Calculated properties

## InZnYTe<sub>3</sub> (P2<sub>1</sub>/m, No. 11)
r²SCAN+rVV10 results
volume: 32.2 Å³ per atom

## Mg14CuSb (P-6m2)
r2SCAN results
volume: 21.6 Å³ per atom

## terbium(III) selenide (Tb<sub>2</sub>Se<sub>3</sub>) (Pnma, No. 62)
r2SCAN results
volume: 24.7 Å³ per atom

## UY<sub>2</sub>NaS<sub>6</sub> (R3, No. 146)
r²SCAN+rVV10 results
volume: 25.1 Å³ per atom

## Ba4AmRu3O12 (C2/m)
r2SCAN results
volume: 14.7 Å³ per atom

## Ni<sub>6</sub>MoTi (Pmm2, No. 25)
r2SCAN results
volume: 11.5 Å³ per atom

## UMgKCl<sub>6</sub> (P-31c, No. 163)
r²SCAN+U results
volume: 30.7 Å³ per atom

## PdPt2P (Cmcm)
r2SCAN results
volume: 15.1 Å³ per atom

## C<sub>5</sub>H<sub>5</sub>ClCuN<sub>3</sub>O<sub>2</sub> (P2<sub>1</sub>/c, No. 14)
r²SCAN+rVV10 results
volume: 10.6 Å³ per atom
measured: volume = 11.16 Å³/atom (100 K, diffraction)

## GaCu<sub>3</sub>Sr (Imma, No. 74)
r2SCAN results
volume: 18.9 Å³ per atom

## CsBeUS4 (P21/m)
r²SCAN+rVV10 results
volume: 24.2 Å³ per atom

## In<sub>2</sub>BiSe<sub>4</sub> (I4/m, No. 87)
r²SCAN+rVV10 results
volume: 29.7 Å³ per atom

## Al<sub>4</sub>PtMg (Cmcm, No. 63)
r2SCAN results
volume: 17.6 Å³ per atom

## Mn<sub>5</sub>SnP<sub>6</sub>O<sub>24</sub> (P1, No. 1)
r²SCAN+U results
volume: 12.3 Å³ per atom

## Co<sub>3</sub>Ti<sub>2</sub>Zr (P4/mmm, No. 123)
r2SCAN results
volume: 14.3 Å³ per atom

## Bi<sub>3</sub>La (I4/mmm, No. 139)
r²SCAN+rVV10 results
volume: 31.1 Å³ per atom

## cobalt ditelluride (CoTe<sub>2</sub>) (P6<sub>3</sub>mc, No. 186)
r²SCAN+rVV10 results
volume: 23.0 Å³ per atom
measured: CoTe2 (Pnnm): volume = 21.60 Å³/atom (diffraction)

## Al<sub>4</sub>PtLa (Cmcm, No. 63)
r2SCAN results
volume: 19.6 Å³ per atom

## In<sub>2</sub>MgY<sub>3</sub> (Cmmm, No. 65)
r2SCAN results
volume: 26.7 Å³ per atom

## Ag2Sn3Se8 (C2/m)
r²SCAN+rVV10 results
volume: 25.6 Å³ per atom

## chromium gallium carbide (Cr<sub>2</sub>GaC) (R-3m, No. 166)
r2SCAN results
volume: 11.9 Å³ per atom

## ZnCuTa<sub>2</sub> (P4mm, No. 99)
r2SCAN results
volume: 15.3 Å³ per atom

## Sn<sub>4</sub>Zn<sub>3</sub>CuSr<sub>2</sub> (P-4m2, No. 115)
r2SCAN results
volume: 23.8 Å³ per atom

## GeNTe (C2/m)
r²SCAN+rVV10 results
volume: 27.1 Å³ per atom